Within SOGGA, Y8Ge5Te [I-4, No. 82] is found to have a DOS near E_F (about ±0.4 eV) of 0.684 states/eV per atom. BaSr5Au4Zn4As8 [C2/m, No. 12] was studied in PET-MAD-S 1.6+D3(BJ) (machine-learned potential), where its transverse sound velocity v_t of the polycrystalline aggregate equals 2.134 km/s and its Debye temperature from elastic constants equals 245.6 K. Si replacing P (Si_P) in NiAs-type AlP [P6_3/mmc, No. 194] (x_Si = 6.25%) was studied in optB86b-vdW, where its DOS near E_F (about ±0.4 eV) equals 0.228 states/eV per atom. Sn4S4TeSe3 [Pm, No. 6] was studied in rev-vdW-DF2, where its R at 589 nm equals 36.67 %, its index of refraction n for 589 nm light equals 3.475, its extinction coefficient at 589 nm equals 1.386, its index of refraction n for 193 nm light equals 1.401 and its extinction coefficient at 193 nm equals 2.356. As measured, NpCuPO (P4/nmm) has a = 3.773, c = 8.189 Å (100 K, diffraction). NpCuPO [P4/nmm] was studied in PBEsol, where its a equals 3.718 Å, its c-axis lattice parameter equals 8.058 Å, its theoretical density equals 10.36 g cm⁻³, its mean nearest-neighbour distance equals 2.303 Å and its minimum atomic pair distance r_min equals 2.268 Å. Measurements on undoped Na2MoO4 (Fd-3m) find an optical gap of 4.57 eV (absorption edge from [F(R)hv]^2 plot, UV-Vis diffuse reflectance). Within RS-DDH, a neutral Mo-site vacancy (V_Mo) in Na2MoO4 [Fddd, No. 70] (28-atom supercell) is found to have a theoretical width of the largest electronic gap close to E_F of 6.629 eV and a theoretical occupied-unoccupied gap of 6.629 eV. Within PET-OMAD-S (machine-learned potential), a neutral Pt-on-Rh antisite in Ru2RhPt [P4mm] (32-atom cell, from the pure elements) is found to have a defect formation enthalpy ΔH_f of -0.11 eV. Within SOGGA, a 2D sheet of W2ReS5Se [Cm, No. 8] (2 layers thick) (remark: doubtful) is found to have a workfunction of 4.17 eV. Pt substituting for Co (site 2 of 3) in VCo7 [P-6m2] (1 in 21) was studied in r2SCAN (remark: doubtful), where its DOS near E_F (about ±0.4 eV) equals 0.810 states/eV per atom, its spin polarization near the Fermi level equals -62.37 %, its total magnetic moment per cell equals 26.25 μ_B and its maximum local spin moment equals 1.953 μ_B. CuSn2S4 [I41/amd] was studied in r2SCAN, where its DOS near E_F (about ±0.4 eV) equals 0.366 states/eV per atom. Within LDA, the (110) surface of Tl2Pd3Se4 [Fmmm, No. 69] (film 10.8 angstroms in thickness) (remark: doubtful: it includes the strain energy of another functional's geometry) is found to have a γ_surf of 0.67 J/m^2. The (110) surface of NbCo2Ga [Fm-3m] (4.2 Å film) was studied in PBEsol+DMFT, where its largest long-lived d-shell local moment in the paramagnetic state equals 0.200 μ_B, its largest unscreened (instantaneous) d-shell local moment equals 1.749 μ_B and its mass enhancement factor equals 1.315.